Calculated properties

According to r2SCAN+rVV10, Sn3HgSbP (space group P21/m) has an atomic volume of 27 A^3/atom.

At the r2SCAN level, ScIr5 (space group Cmmm) shows an atomic volume of 15 A^3/atom.

According to r2SCAN, the (11-22) face of GaNi2 (space group P63/mmc) (no spin) has a work function φ of 4.6 eV.

At the RPBE level, the (110) surface of HfPd4Au4 (space group I4/mmm) shows a surface formation energy of 0.8 J/m2.

According to r2SCAN, ScSbS3 (space group P21/m) has a net magnetization of 0.0 μB per atom.

According to a fit to the RPA's screening (on r2SCAN's bands), ScBi3O6 (space group Ia-3) has a screening wavenumber of 1.29 Å⁻¹.

According to r2SCAN, Ga7Pd4La3 (space group C2/m) has an atomic volume of 20 A^3/atom.

According to r2SCAN, In2Sc2N (space group R-3m) has a formation energy of -1.0 eV atom⁻¹.

At the DD-r2SCANH with spin-orbit coupling level, orthorhombic TiLa2O5 shows a calculated bandgap energy of 6.1 eV.

At the r2SCAN+rVV10 level, ScBiTe3 (space group R3m) shows a DOS effective mass of electrons m_de of 3.16 m₀, a hole density-of-states effective mass of 0.64 m₀, a smallest splitting between the lowest and next conduction bands near the conduction band minimum of 0.41 eV, a lightest principal electron mass of 0.94 m₀, an electron effective mass in the heaviest direction of 1.29 m₀ and a splitting between the spin-up and spin-down conduction band minima of 0.00 eV.

According to r2SCAN, the (2 2 1) face of Ir2CrV (space group P4/mmm) has a work function φ of 4.5 eV.

According to r2SCAN, EuRb2F5 (space group Pnma) has an atomic volume of 18 A^3/atom.

At the r2SCAN level, Ba2GeS4 (space group Pnma) shows an elastic shear modulus of 12 GPa and a Young's modulus E of 32 GPa.

At the r2SCAN level, the (11-20) face of GaSrGeH (space group P3m1) shows a surface formation energy of 0.8 J/m2.

At the r2SCAN level, RbPO3 (space group P21/c) shows a net magnetization of 0.0 μB per atom.

According to Boltzmann equation in PET-OMat, on a structure that the potential relaxed and DFT didn't, InY3 (space group P63/mmc) (temperature: 300) has a mean relative phonon linewidth at 300 K (BTE, machine-learning potential) of 4.29 %, a wave-like tunneling fraction of κ_L at 300 K from the Boltzmann transport equation with a machine learning potential of 12.87 %, a fraction of the scattering of heat-carrying phonons arising from four-phonon (4ph) processes at 300 K in a Boltzmann transport calculation with a machine learning interatomic potential (MLIP) of 9.8 % and a Λ at κ_cum/κ_L = 0.5 (MLP-based phonon BTE, 300 K) of 5.0 nm.

At the r2SCAN level, In2Y6N (space group Fm-3m) shows a calculated bandgap energy of 0.0 eV.

According to r2SCAN, Ga7DyLa24O48 (space group Cm) has an atomic volume of 16 A^3/atom.

At the r2SCAN level, the (10-13) face of Pt3Ac4Te (space group P63/mmc) shows a surface formation energy of 0.9 J/m2.

According to r2SCAN, the Br interstitial in ordered Cd0.25Zn0.75Se (space group P-43m) has a volume change on inserting one Br atom of 30.2 Å³ and a Δμ_tot of the cell upon incorporation of a single Br atom of 1 Bohr magnetons.

According to r2SCAN, pentamagnesium digallide (Mg5Ga2) (space group Ibam) has a formation energy of -0.1 eV atom⁻¹. In experiments on it, the formation enthalpy is -48.53 kJ/mol (derived from measured fusion and liquid mixing enthalpies, fusion and mixing calorimetry).

At the r2SCAN+rVV10 level, the (110) surface of LuRh3C (space group Pm-3m) shows a work function φ of 4.0 eV.

At the r2SCAN level, Li10SiP2S12 (space group P1) shows a CBM effective mass of 0.81 m₀.

According to r2SCAN+rVV10, wurtzite cadmium selenide (space group P63mc) has an atomic volume of 28 A^3/atom. As measured, it has a volume of 28.05 Å³/atom (diffraction).